Simulation summary

At the HSE06 level, WV3C4 (P-6m2) (remark: doubtful: it includes the strain energy of another functional's geometry) shows a ΔHf of -0.13 eV/atom. At the mBEEF level, HfZnBi (I4/mmm) (on the lattice of TiZnBi) shows an electronic density of states near the Fermi level (within about 0.2 eV) of 0.408 states/eV per atom. According to HSE06, Ba2CaB2S6 (C2/m) has a computed energy gap of 3.14 eV. According to SevenNet-l3i5 (machine-learned potential), LaBiO4 (I41/a) (remark: without LO-TO splitting) has a highest phonon wavenumber at q = 0 (without LO–TO splitting) of 603 cm^-1. According to BEEF-vdW, ZrNi6Si4 (P-6m2) has an atomic volume of 12.4 Å3/atom. According to PET-OMat-S (machine-learned potential), RbAgH3 (I4/mmm) (on the lattice of KAgH3) has a lowest zone-centre optic mode frequency (negative when imaginary) of 77.62 cm^-1. According to LDA, V2SnWS8 (Pmm2) has an electronic density of states near the Fermi level (within about 0.4 eV) of 0.550 states/eV per atom, a degree of spin polarisation around EF of 6.48 % and a highest spin magnetic moment among all atomic sites of 0.726 Bohr magnetons. According to LDA, W2InGaO8 (Imm2) has a computed energy gap of 0.00 eV. According to PBEsol, HfZrCSe (P-6m2) (remark: without LO-TO splitting) has a highest phonon wavenumber at q = 0 (without LO–TO splitting) of 581 cm^-1. At the r²SCAN level, Cd3Hg2Zn3S8 (P3m1) shows a ΔHf of -0.71 eV/atom. At the r2SCAN+D4 level, Sr2CuZnO4 (P4/mmm) (+1% biaxial strain in the (001) plane) shows an atomic volume of 15.9 Å3/atom. According to HSE06, Ru2PtAl3 (Cmmm) (at 1.5 GPa) has a computed energy gap of 0.00 eV. At the PBEsol level, Ag2CaSnCl6 (R3) shows a lowest zone-centre optic mode frequency (negative when imaginary) of 43.46 cm^-1, an orientationally averaged electronic relative permittivity εr,∞ of 4.189, a long-wavelength index of refraction (isotropic average) of 2.047 and a birefringence (ne − no) of -0.022. According to PBEsol, kotulskite (PdTe) (P63/mmc) has a lattice constant a of 4.160 Å, a unit-cell parameter c of 5.612 Å, a D_calc of 9.243 g/cm³ and a mean NN distance of 2.781 Å. Experimentally, it has a = 4.14 Å (NiAs type) and a density of 9.18 g/cm³ (kotulskite, nickeline type). At the r²SCAN level, rock-salt MgTe (+1.5% biaxial strain in the (001) plane) shows an E_strained − E_unstrained of 3.705 meV/atom and a ⟨σ∥⟩ (tension positive) of 1.456 GPa. At the SCAN level, TaRu4Al3 (P4/mmm) shows a ΔHf of -0.90 eV/atom. According to PBEsol, Ir2NiSi6 (P-3m1) has a lowest zone-centre optic mode frequency (negative when imaginary) of 59.04 cm^-1, a phonon-limited basal-plane resistivity at 300 K of 17.05 μΩ·cm, a ρc (phonon-limited, 300 K) of 25.87 μΩ·cm, an EPC constant λ of 0.444 and an electronic MFP λe (T = 300 K) of 8.272 nm. At the r²SCAN level, Al5NAs3Sb (Cm) shows a lattice constant a of 20.42 Å, a unit-cell edge length b of 3.891 Å, a unit-cell parameter c of 5.429 Å, a D_calc of 3.955 g/cm³, a mean NN distance of 2.263 Å and a lattice angle β of the conventional cell of 105.3 deg. At the r²SCAN level, Li2SiF6 (P-31m) (on the lattice of Li2TiF6) (remark: doubtful: two programs disagree under PBEsol) shows a lowest zone-centre optic mode frequency (negative when imaginary) of -76.68 cm^-1. According to PET-OMAD-S+D3(BJ) (machine-learned potential), KLi2P (Pmmn) (remark: doubtful) has a κl,avg (300 K) of 2.387 W m⁻¹ K⁻¹ and an average κL at 300 K (isotopically pure) of 2.419 W m⁻¹ K⁻¹. According to BEEF-vdW, Na2AgAsO4 (I-4) has a ΔHf of -1.37 eV/atom. According to LDA, In3AlSbPAs2 (Cm) (remark: doubtful: it includes the strain energy of another functional's geometry) has a ΔHf of -0.20 eV/atom. At the r²SCAN level, Ag3TaS3Te (R3m) shows a ΔHf of -0.53 eV/atom. According to PBEsol, Ti3MoGe2 (P-3m1) has an atomic volume of 15.0 Å3/atom. According to optB88-vdW, HfS2 (P63mc) (remark: without LO-TO splitting) has a highest phonon wavenumber at q = 0 (without LO–TO splitting) of 334 cm^-1. When HfS2 (P-3m1) is measured, the highest zone-centre phonon is 336 cm⁻¹ (single crystal, Raman scattering). According to LDA, SnGe7 (I-42m) (remark: doubtful: it includes the strain energy of another functional's geometry) has a ΔH_mix from the I41/amd end members Sn and Ge of 17.77 meV/atom. According to PBEsol, GaAl2P2N (Imm2) has a ΔHf of -0.50 eV/atom. At the r²SCAN level, Mn2W (C2/m) (remark: doubtful) shows an atomic volume of 13.4 Å3/atom. According to PET-MAD-S 1.6 (machine-learned potential), Hf2AlSi2 (Immm) (-0.8% biaxial strain in the (010) plane) has a lowest zone-centre optic mode frequency (negative when imaginary) of 90.38 cm^-1. At the HSEsol level, ZrNiCuIn (F-43m) shows an elastic modulus C44 of 87.42 GPa, a VRH Poisson's ratio of 0.309, a longitudinal wave velocity of the polycrystalline aggregate of 5.173 km/s, a transverse elastic wave velocity in the polycrystal of 2.720 km/s and a Debye characteristic temperature from elastic data of 364.2 K. According to HSE06, WCu2Ni (I4/mmm) has a ΔHf of 0.51 eV/atom. According to PBEsol, CsK2I3 (P-3m1) has a lowest zone-centre optic mode frequency (negative when imaginary) of 37.63 cm^-1, an orientationally averaged electronic relative permittivity εr,∞ of 2.946, a long-wavelength index of refraction (isotropic average) of 1.716 and a birefringence (ne − no) of 0.009.